Computed values

- trigonal Cs₂AuMnCl₆ (cesium gold manganese chloride) (P3̄m1, No. 164), P = 4 GPa: DFT-PBE lattice parameter a 6.936 Å, lattice parameter c 6.050 Å, crystallographic density Dx 4.811 g/cm³, nearest-neighbor distance averaged over all atoms 2.678 Å, shortest center-to-vertex distance in the Au coordination polyhedron 2.636 Å, longest Au bond length in the first coordination shell 2.636 Å
- hexagonal V₁₀Sn₃Si₃ (vanadium tin silicide) (P6̄2m, No. 189): DFT (r2SCAN) lattice parameter a 7.414 Å, lattice parameter c 5.026 Å, crystallographic density Dx 6.592 g/cm³, nearest-neighbor distance averaged over all atoms 2.474 Å, shortest center-to-vertex distance in the Sn coordination polyhedron 2.629 Å, longest Sn bond length in the first coordination shell 2.944 Å
- γ-MoC (P6̄m2, No. 187), P = 9 GPa: DFT-PBE lattice parameter a 2.891 Å, lattice parameter c 2.809 Å, crystallographic density Dx 8.820 g/cm³, nearest-neighbor distance averaged over all atoms 2.181 Å, shortest center-to-vertex distance in the Mo coordination polyhedron 2.181 Å, longest Mo bond length in the first coordination shell 2.181 Å [experiment: MoC (simple hexagonal, P-6m2) at ambient pressure: a = 2.904, c = 2.815 Å; MoC (γ, hexagonal, P-6m2) at ambient pressure: density 8.65 g/cm³]
- rhombohedral ScIn₂Al₂N₅ (scandium indium aluminum nitride) (R3m, No. 160): DFT-PBEsol lattice parameter a 3.329 Å, lattice parameter c 41.20 Å, crystallographic density Dx 5.021 g/cm³, nearest-neighbor distance averaged over all atoms 1.991 Å
- hexagonal BaAgAs (barium silver arsenide) (P6₃/mmc, No. 194), -1.5% [0001] uniaxial strain: DFT-PBE lattice parameter a 4.673 Å, lattice parameter c 8.958 Å, crystallographic density Dx 6.277 g/cm³, nearest-neighbor distance averaged over all atoms 2.967 Å, shortest center-to-vertex distance in the As coordination polyhedron 2.698 Å, longest As bond length in the first coordination shell 2.698 Å [experiment: unstrained BaAgAs (P63/mmc): a = 4.613, c = 8.896 Å (diffraction)]
- TaMoS2Se2 (P-6m2): PBE+D3(BJ) lattice parameter a 3.286 Å, lattice parameter c 12.37 Å, crystallographic density Dx 7.167 g/cm³, nearest-neighbor distance averaged over all atoms 2.500 Å
- Ti₃AlC₂ MAX phase, -2% (0001) biaxial strain: DFT (r2SCAN) lattice parameter a 3.011 Å, lattice parameter c 18.81 Å, crystallographic density Dx 4.378 g/cm³, nearest-neighbor distance averaged over all atoms 2.213 Å, shortest center-to-vertex distance in the Al coordination polyhedron 2.884 Å, longest Al bond length in the first coordination shell 3.011 Å [experiment: unstrained Ti3AlC2 (312 MAX phase, P63/mmc): density 4.2 g/cm³; unstrained Ti3AlC2 (P63/mmc): a = 3.07 Å (powder, X-ray diffraction)]
- trigonal Cu₂SSe (P3m1, No. 156), P = 5 GPa: DFT-PBE lattice parameter a 3.814 Å, lattice parameter c 16.73 Å, crystallographic density Dx 5.629 g/cm³, nearest-neighbor distance averaged over all atoms 2.261 Å, shortest center-to-vertex distance in the Cu coordination polyhedron 2.216 Å, longest Cu bond length in the first coordination shell 2.357 Å
- HfO2 (P42/nmc), at 10 GPa: DFT-PBE lattice parameter a 3.544 Å, lattice parameter c 5.102 Å, crystallographic density Dx 10.91 g/cm³, nearest-neighbor distance averaged over all atoms 2.061 Å, shortest center-to-vertex distance in the O coordination polyhedron 2.061 Å, longest O bond length in the first coordination shell 2.061 Å [experiment: HfO2 (phase not stated) at ambient pressure: density 10.2 g/cm³]
- monoclinic Ga₄Al₃As₇ (gallium aluminum arsenide) (Cm, No. 8), +1.2% (100) biaxial strain: DFT (LDA) lattice parameter a 13.13 Å, lattice constant b 4.038 Å, lattice parameter c 12.08 Å, crystallographic density Dx 4.610 g/cm³, nearest-neighbor distance averaged over all atoms 2.443 Å, shortest center-to-vertex distance in the As coordination polyhedron 2.440 Å
- monoclinic In₄Ga₂P₃Sb₃ (Cm, No. 8), +1.6% (001) biaxial strain: DFT-PBEsol lattice parameter a 14.30 Å, lattice constant b 4.347 Å, lattice parameter c 12.01 Å, crystallographic density Dx 5.191 g/cm³, nearest-neighbor distance averaged over all atoms 2.545 Å, shortest center-to-vertex distance in the Ga coordination polyhedron 2.406 Å
- h-BN, +1.5% [11̄00] uniaxial strain: rev-vdW-DF2 lattice parameter a 2.536 Å, lattice parameter c 6.554 Å, crystallographic density Dx 2.278 g/cm³, nearest-neighbor distance averaged over all atoms 1.454 Å, shortest center-to-vertex distance in the N coordination polyhedron 1.454 Å, longest N bond length in the first coordination shell 1.466 Å [experiment: unstrained BN (hexagonal (h-BN), P63/mmc): a = 2.504, c = 6.661 Å; unstrained BN (hexagonal, P63/mmc): density 2.3 g/cm³]